First-principles data

[r2SCAN] V2Pd8Pt (space group C2/m): net moment = 0.29 μB/atom
[r2SCAN] monoclinic Sr5Sn2 (space group #15): electrons per atom (filled shells, Sn 5s) = 1.7, band centre from the Fermi level (filled shells, Sn 5s) = -6.90 eV, electrons per atom (filled shells, Sn 5p) = 4.4, band centre from the Fermi level (filled shells, Sn 5p) = -1.43 eV
[r2SCAN+rVV10] monoclinic Rb2LaThS4 (space group #10): permittivity at 633 nm (ε1) = 4.8, permittivity at 633 nm (ε2) = 1.7
[r2SCAN+U+rVV10 shifted to the HSE06 gap] rhombohedral RbMn2PuCl8 (space group #155): refractive index at long wavelengths = 1.68, electronic permittivity = 2.83, refractive index at 589 nm = 1.70, birefringence at long wavelengths = 0.029, birefringence at 589 nm = 0.031, Abbe number = 45
[r2SCAN+U+rVV10] monoclinic MnGeBr4 (space group #12): quadrupole coupling size (Ge) = 3.98 MHz, highest NQR line (Ge) = 0.659 MHz
[r2SCAN+rVV10] cubic Fr2NaAmI6 (space group #225): effective density of valence states at 300 K = 1.6e+20 per cm³, distance to the next valence band of its spin = 0.00 eV, distance to the valence top of the other spin = 0.41 eV
[r2SCAN+rVV10] triclinic C8H8N2OS (space group #2): mean electron mass = 4.90 m_e
[r2SCAN] La2Ni3P4 (space group P-4m2): mean Bader charge (La) = 1.57 e, mean Bader charge (Ni) = -0.02 e, mean Bader charge (P) = -0.77 e
[r2SCAN] tetragonal MgNiSn (space group #129): permittivity at 633 nm (ε1) = -3.4, permittivity at 633 nm (ε2) = 7.8
[r2SCAN] rhombohedral YCuAl2 (space group #166): nearest neighbours (Cu–Al) = 2.54 Å, nearest neighbours (Y–Al) = 3.14 Å, nearest neighbours (Y–Cu) = 3.14 Å
[r2SCAN] orthorhombic Ti2Ta3B6 (space group #65): interband ε2 (0.5 eV) = 50, interband ε2 (0.75 eV) = 43, interband ε2 (1 eV) = 36, interband ε2 (1.25 eV) = 30, interband ε2 (1.5 eV) = 29, interband ε2 (2 eV) = 22
[r2SCAN] rhombohedral RhHf3S6 (space group #148): mean Bader charge (Rh) = 0.41 e, mean Bader charge (Hf) = 2.10 e, mean Bader charge (S) = -1.12 e
[r2SCAN] rhombohedral NiAlSi (space group #166): volume = 13.8 Å³/atom
[r2SCAN] orthorhombic Cr2MnGa (space group #44): electrons per atom (filled shells, Ga 4p) = 2.7, band centre from the Fermi level (filled shells, Ga 4p) = -3.64 eV
[r2SCAN] orthorhombic Zr3IrGa3 (space group #63): energy of formation = -0.74 eV/atom
[r2SCAN+rVV10] K2IrCl6 (space group Fm-3m): nearest neighbours (Ir–Cl) = 2.32 Å, nearest neighbours (K–Cl) = 3.40 Å
[r2SCAN+rVV10] Cs2MnVS4 (space group Fddd): electron density of states mass = 2.8 m_e, effective density of conduction states at 300 K = 1.2e+20 per cm³, distance to the next conduction band of its spin = 0.00 eV, distance to the conduction bottom of the other spin = 0.67 eV, hole mass = 3.6 m_e, hole density of states mass = 5.6 m_e
[r2SCAN] orthorhombic TaFeNi (space group #74): field gradient Vzz (Ta) = -3.91 ×10²¹ V/m², field gradient's asymmetry (Ta) = 0.49, quadrupole coupling size (Ta) = 300 MHz, highest NQR line (Ta) = 62.6 MHz, field gradient Vzz (Fe) = -3.98 ×10²¹ V/m², field gradient's asymmetry (Fe) = 0.27
[r2SCAN] tetragonal SrRh2Sb2 (space group #139): unscreened plasma energy of free electrons = 3.92 eV, least unscreened plasma energy over polarisations = 3.68 eV, lowest plasmon = 12.01 eV, sunlight absorbed by an opaque piece = 48 %, daylight through a 10 nm film = 35 %, width of hyperbolic range = 0.00 eV
[HSE06] cubic ScMgIrSn (space group #216): calculated least direct gap = 1.45 eV, calculated band gap with spin-orbit coupling = 1.07 eV, calculated least direct gap with spin-orbit coupling = 1.40 eV
[r2SCAN] monoclinic Ni5Pd2Pt5 (space group #12): resistivity times mean free path along worst axis = 9.89 ×10⁻¹⁶ Ω m², spin polarisation of current = 31 %
[r2SCAN] tetragonal LaAu2Sn2 (space group #139): electrons per atom (filled shells, Sn 5s) = 1.5, band centre from the Fermi level (filled shells, Sn 5s) = -7.45 eV, electrons per atom (filled shells, Sn 5p) = 2.8, band centre from the Fermi level (filled shells, Sn 5p) = -3.56 eV
[r2SCAN] tetragonal Au5SnSi (space group #123): states at the Fermi level = 0.33 per eV per atom
[r2SCAN] hexagonal Cu6ZnSi (space group #187): field gradient Vzz (Zn) = -0.66 ×10²¹ V/m², field gradient's asymmetry (Zn) = 0.00, quadrupole coupling size (Zn) = 1.93 MHz, highest NQR line (Zn) = 0.580 MHz, field gradient Vzz (Si) = -0.45 ×10²¹ V/m², field gradient's asymmetry (Si) = 0.00
[r2SCAN+rVV10] monoclinic NpSbSe4 (space group #12): volume = 28.8 Å³/atom
[r2SCAN+rVV10] triclinic C11H10MoNO4Pt (space group #2): energy of formation = -0.26 eV/atom
[r2SCAN] monoclinic La4Ni2Zn3 (space group #10): plasma frequency = 3.28 eV, rms Fermi velocity = 3.68 ×10⁵ m/s, resistivity times mean free path = 17.7 ×10⁻¹⁶ Ω m², lowest plasma frequency = 2.62 eV, highest plasma frequency = 3.95 eV, resistivity times mean free path along best axis = 12.5 ×10⁻¹⁶ Ω m²
[r2SCAN] Mg2Pd3Ga2 (space group C2/m): states at the Fermi level = 0.28 per eV per atom
[r2SCAN+rVV10] monoclinic Ba6BiSe2At3 (space group #12): states at the Fermi level = 0.44 per eV per atom
[r2SCAN] monoclinic SnF3 (space group #15): bulk over shear modulus = 0.95, longitudinal sound speed = 2.70 km/s, transverse sound speed = 1.79 km/s, mean sound speed = 1.95 km/s, Debye temperature = 232 K, minimum lattice thermal conductivity = 0.56 W/(m K)
[HSE06] trigonal Na2CeP2 (space group #164): calculated least direct gap = 1.77 eV, calculated band gap with spin-orbit coupling = 1.33 eV
[HSE06] tetragonal TlS (space group I4/mcm): calculated band gap = 1.07 eV; vs experiment: band gap = 0.96 eV (single crystal, thermal gap from intrinsic conductivity normal to the cleavage plane)